Calculated properties

8H-SiC (space group P6_3mc), (11-20) biaxial strain, ε = -1.6% by EDIP (force field) => volume 10.1 Å³ per atom [experiment: unstrained SiC (8-layer polytype, P63mc): volume = 10.34 Å³/atom (diffraction)]
Ti4Co3IrSb4 (space group P-43m) by HSE06 => volume 17.0 Å³ per atom
Ti2Fe3Al (space group P4/mmm), uniaxial strain ∥ [001]: +3% by r2SCAN => lattice constant a 2.896 Å, lattice constant c 8.933 Å, density 6.434 g/cm³, mean distance to the nearest neighbour 2.518 Å, shortest distance from Al to its first shell of neighbours 2.533 Å, longest distance from Al to its first shell of neighbours 2.932 Å
NaBaP (space group F-43m) by HSE06 => formation energy -0.86 eV per atom
KTlMnSnI6 (space group R3) by PET-OMat-S (machine-learned potential) => shear modulus (Hill average) 5.42 GPa, Young's modulus (Hill average) 14.72 GPa, elastic constant C11 25.03 GPa, elastic constant C12 14.98 GPa, elastic constant C13 13.38 GPa, elastic constant C33 21.76 GPa
Ti2Cl3Br3 (space group Amm2), (010) in-plane biaxial strain of +3%, no out-of-plane cell relaxation by rev-vdW-DF2 (remark: doubtful: the gap is so narrow that the bands may be crossed or inverted) => calculated smallest direct gap 0.129 eV
In7PAs4Sb2 (space group R3m) by GFN1-xTB (tight binding) => volume 29.6 Å³ per atom
Ni2AuSn (space group F-43m) by LDA (VWN) => density of states within about 0.2 eV of the Fermi level 0.604 states/eV per atom, mean Fermi velocity 5.956 10⁵ m/s